Computed values

CaCo2O4 (Pnma); r²SCAN; volume 9.4 A^3/atom
beta-gallium selenide; DFT-LDA; volume 23.8 A^3/atom [experiment: volume = 24.24 Å³/atom (diffraction)]
Pb3HfNb2O9 (Cmmm), +1% biaxial strain in the (001) plane; r²SCAN; volume 13.8 A^3/atom
rhombohedral ZnPtF$_{6}$ (R$\bar{3}$), +1% uniaxial strain along [11-20]; vdW-DF-cx; volume 12.4 A^3/atom [experiment: unstrained ZnPtF6 (R-3): volume = 12.37 Å³/atom (diffraction)]